Simulation summary

ZnInPTe (space group R3m) was studied in MACE-MPA-0+D3(BJ) (machine-learned potential) (remark: without LO-TO splitting), where its highest Γ-point phonon frequency equals 312 cm^-1.

BiCuCa (space group Pnma, No. 62) was studied in GGA-PBEsol (remark: without LO-TO splitting), where its highest Γ-point phonon frequency equals 209 cm^-1.

NiO2F (space group C2221) was studied in HSE06 (remark: without LO-TO splitting), where its highest Γ-point phonon frequency equals 1180 cm^-1.

Within GGA-PBEsol, scheelite-type calcium molybdenum oxide (space group I41/a, No. 88) (-1% biaxial strain in the (001) plane) (remark: without LO-TO splitting) is found to have a highest Γ-point phonon frequency of 878 cm^-1. Measurements on unstrained CaMoO4 (I41/a) find a highest zone-centre phonon of 879 cm⁻¹ (spontaneous Raman).

Within r²SCAN, hafnium silicon selenide (space group P4/nmm, No. 129) (+1% biaxial strain in the (100) plane) (remark: without LO-TO splitting) is found to have a highest Γ-point phonon frequency of 336 cm^-1.

Within PET-OMat-S (machine-learned potential), SnPt6Nb (space group P4/mmm, No. 123) (remark: without LO-TO splitting) is found to have a highest Γ-point phonon frequency of 200 cm^-1.

Within MACE-MPA-0 (machine-learned potential), CoLa2MgC (space group P4/mmm, No. 123) (remark: without LO-TO splitting) is found to have a highest Γ-point phonon frequency of 672 cm^-1.

Li2HgSiS2Se2 (space group Fmm2) was studied in LDA (remark: without LO-TO splitting), where its highest Γ-point phonon frequency equals 497 cm^-1.

carbon dioxide (space group Pbcn, No. 60) (at 8 GPa) was studied in LDA (remark: without LO-TO splitting), where its highest Γ-point phonon frequency equals 2426 cm^-1. Experiment gives CO2 (alpha-CO2 (cubic), Pa-3) a highest zone-centre phonon of 2344 cm⁻¹ (film, 65 K, infrared transmission spectroscopy).

Within r²SCAN, UCuSb (space group P63/mmc) (remark: doubtful: this method may have relaxed the cell to another structure than the given one; without LO-TO splitting) is found to have a highest Γ-point phonon frequency of 135 cm^-1.

Within PET-OMat-S+D3(BJ) (machine-learned potential), Lu2In2SeS5 (space group Cm) (remark: without LO-TO splitting) is found to have a highest Γ-point phonon frequency of 365 cm^-1.

Al2Ni3Cr (space group Cmmm, No. 65) was studied in SevenNet-0 (machine-learned potential) (remark: without LO-TO splitting), where its highest Γ-point phonon frequency equals 342 cm^-1.

Sn2C11Si (space group R3m, No. 160) was studied in PET-MAD-S 1.6 (machine-learned potential) (remark: without LO-TO splitting), where its highest Γ-point phonon frequency equals 1301 cm^-1.

Within GGA-PBEsol, Cd5Ag (space group I4/mcm, No. 140) (remark: without LO-TO splitting) is found to have a highest Γ-point phonon frequency of 202 cm^-1.

MoV2S8 (space group Cmm2, No. 35) was studied in PET-OMAD-S (machine-learned potential) (remark: without LO-TO splitting), where its highest Γ-point phonon frequency equals 607 cm^-1.

Within SevenNet-l3i5 (machine-learned potential), Cu2LuLaO4 (space group P-3m1, No. 164) (remark: without LO-TO splitting) is found to have a highest Γ-point phonon frequency of 717 cm^-1.

Within PET-OMat-S (machine-learned potential), GaAlFe4La4 (space group C2, No. 5) (remark: without LO-TO splitting) is found to have a highest Γ-point phonon frequency of 250 cm^-1.

Within MACE-MPA-0 (machine-learned potential), ordered Al0.5Ga0.5 (space group R-3m, No. 166) (-0.5% biaxial strain in the (0001) plane) (remark: without LO-TO splitting) is found to have a highest Γ-point phonon frequency of 217 cm^-1.

AlBaBr6 (space group Fm-3m, No. 225) was studied in AM05 (remark: without LO-TO splitting), where its highest Γ-point phonon frequency equals 282 cm^-1.

Within PET-OMAD-S (machine-learned potential), CdHg3Ge2Si2P8 (space group C2) (remark: without LO-TO splitting) is found to have a highest Γ-point phonon frequency of 524 cm^-1.

Ti4B2SnPb (space group P2/m) was studied in GGA-PBEsol (remark: without LO-TO splitting), where its highest Γ-point phonon frequency equals 650 cm^-1.

FeRuIrMgC (space group Pmmm, No. 47) was studied in GGA-PBEsol (remark: not the ground state; without LO-TO splitting), where its highest Γ-point phonon frequency equals 613 cm^-1.

LaSr2O3F (space group P4/nmm, No. 129) was studied in SevenNet-0+D3(BJ) (machine-learned potential) (remark: without LO-TO splitting), where its highest Γ-point phonon frequency equals 552 cm^-1.

Within PET-OMAD-S (machine-learned potential), Pd2Ge3 (space group P63/mmc, No. 194) (remark: without LO-TO splitting) is found to have a highest Γ-point phonon frequency of 214 cm^-1.